First-principles data

When Pt5Se6Te4 (P3m1) (at 1 GPa) is calculated with r2SCAN+D3(BJ), the N(E) within ~0.4 eV of E_F is 0.302 states/eV per atom.
We ran r²SCAN on Si2CGe (P3m1) (+2.4% biaxial strain in the (0001) plane) (remark: doubtful) and found that its 300 K lattice-scattering resistivity in the basal plane is 98.60 μΩ-cm, its 300 K lattice-scattering resistivity along c is 227.1 μΩ-cm, its electron-phonon coupling strength λ is 0.427 and its mean free path l_e of conduction electrons at 300 K is 5.486 nm.
We ran r2SCAN+D3(BJ) on FrRbK2OI2 (I4mm) (remark: doubtful) and found that its harmonic mean of the directional hole effective masses is 2.033 m0.
When wurtzite CdO (P63mc) (+4.5% biaxial strain in the (10-10) plane, other dimensions held) is calculated with r²SCAN (remark: without LO-TO splitting), the highest Γ-point phonon frequency is 403 cm⁻¹. When unstrained CdO (rocksalt, Fm-3m) is measured, the highest zone-centre phonon is 262 cm⁻¹ (infrared measurements).
When MgCd4Se5 (I-4m2) is calculated with PET-OMAD-S (machine-learned potential) (remark: without LO-TO splitting), the highest Γ-point phonon frequency is 291 cm⁻¹.
We ran r²SCAN on MgYZn2Hg (I-4m2) and found that its lowest zone-center optical phonon frequency (negative if imaginary) is 81.24 cm⁻¹.
When RbK3Na4S4 (I4mm) is calculated with MACE-MPA-0 (machine-learned potential), the average volume per atom is 27.0 Å^3/atom.
We ran EAM (force field) on ZrTaAg (P4/nmm) and found that its bulk modulus B_0 is 129 GPa.
When TiOs2Si (Fm-3m) is calculated with PBEsol, the E_form is -0.65 eV atom⁻¹.
When Cd2Hg3S2Te3 (R3m) is calculated with LDA, the average volume per atom is 29.9 Å^3/atom.
When Sc4AuCu3 (P4/mmm) is calculated with PBEsol, the E_form is -0.41 eV atom⁻¹.
We ran PBEsol on In2Ga5P3As4 (R3m) and found that its Debye temperature from elastic constants is 325.8 K.
When Sn2O3 (P21/c) (on the lattice of Pb2O3) is calculated with HSE06, the calculated energy band gap is 1.92 eV.
When SnGe4 (R3m) is calculated with LDA, the average volume per atom is 24.0 Å^3/atom.
When Hf3In3Al2 (P-62m) is calculated with r2SCAN+SOC, the average volume per atom is 20.4 Å^3/atom.
We ran rMS-RPBEl on Sc3AlN4 (Pm-3m) (+1.5% biaxial strain in the (001) plane) and found that its energy difference ΔE with respect to the unstrained lattice is 6.108 meV per atom and its ⟨σ_∥⟩ (tension positive) is 6.021 GPa.
When Mn5NiSn2N2 (I4/mmm) is calculated with HSE06 (remark: doubtful), the calculated energy band gap is 0.00 eV.
We ran PBEsol on Mg5Ag (R32) (on the lattice of Mg5In) and found that its N(E) within ~0.2 eV of E_F is 0.335 states/eV per atom, its orientationally averaged unscreened plasma frequency is 6.540 eV, its Drude ħω_p (ab-plane component) is 6.233 eV, its ħω_p,c is 7.114 eV, its product of resistivity and electron mean free path, averaged over directions is 12.74 10⁻¹⁶ Ω m² and its in-plane ρλ product is 13.83 10⁻¹⁶ Ω m².
We ran PBEsol on Ba2ZrSnO6 (Fm-3m) (at 6 GPa) and found that its lowest zone-center optical phonon frequency (negative if imaginary) is 45.07 cm⁻¹, its directionally averaged lattice thermal conductivity κ_L at 300 K is 7.429 W/m·K and its κ_l,avg (300 K, no isotope scattering) is 7.520 W/m·K.
We ran r²SCAN on half-Heusler ScRhTe and found that its lowest zone-center optical phonon frequency (negative if imaginary) is 168.5 cm⁻¹, its directionally averaged lattice thermal conductivity κ_L at 300 K is 12.99 W/m·K and its κ_l,avg (300 K, no isotope scattering) is 13.23 W/m·K.
We ran HSE06 on KLiSnS2 (C2/m) (at 3 GPa) and found that its calculated energy band gap is 2.56 eV.
We ran HSE06 on YHf2NbO8 (I-4) and found that its E_form is -3.41 eV atom⁻¹.
We ran PET-OMat-S (machine-learned potential) on HgGa4P4Te (R3m) (remark: without LO-TO splitting) and found that its highest Γ-point phonon frequency is 357 cm⁻¹.
We ran HISS on ZrWMo2Si8 (P4/mmm) and found that its N(E) within ~0.4 eV of E_F is 0.145 states/eV per atom.